Simulation summary

CuIn₃P₂Te₂ (P4̄m2)
functional: HSE06+D3
theoretical energy gap: 0.98 eV

IrSe₂ (Pnma)
functional: HSE06 hybrid DFT
theoretical energy gap: 0.68 eV
measured: optical gap 1.0 eV (298 K, approximate)

Pb15Tm8SnSb8O48 (P1)
functional: DD-RSH-CAM
remark: 4f levels left out
theoretical energy gap: 4.08 eV

Nd2Sn2O7 (Fd-3m)
functional: HSE06 hybrid DFT
remark: 4f levels left out
theoretical energy gap: 4.45 eV
measured: band gap 3.5 eV (pyrochlore)

EuGd₂BeO₅ (Pnma)
functional: HSE06 hybrid DFT
theoretical energy gap: 0.39 eV

pyrite-type MgTe2 (Pa-3)
functional: HSE06 hybrid DFT
theoretical energy gap: 1.81 eV

AgCdVO₄ (Pnma)
functional: an optimally tuned hybrid with spin-orbit coupling
theoretical energy gap: 4.86 eV

chalcopyrite MgSiAs2 (I-42d)
functional: evGW0
theoretical energy gap: 2.17 eV
measured: optical gap 1.83 eV (at an unstated temperature)

RbLuZnS₃ (Cmcm)
functional: HSE06 hybrid DFT
theoretical energy gap: 3.69 eV

Ba4Nb2O9 (P321)
functional: HSE06 hybrid DFT
theoretical energy gap: 5.28 eV

LuIn₂₄Al₇N₃₂ (P1)
functional: r²SCANh
theoretical energy gap: 1.43 eV

BaPbBi₄Nb₄O₁₈ (Amm2)
functional: HSE06 hybrid DFT
theoretical energy gap: 2.82 eV

Li₄F₃ (P4/mmm)
functional: HSE06 hybrid DFT
theoretical energy gap: 0.00 eV

Zr₃PdGa₃ (C2/m)
functional: r2SCAN meta-GGA
theoretical energy gap: 0.00 eV

La3RhIr (C2/m)
functional: r2SCAN meta-GGA
theoretical energy gap: 0.00 eV

Mn₃Os₂Si₃ (P6₃/mcm)
functional: r2SCAN meta-GGA
theoretical energy gap: 0.00 eV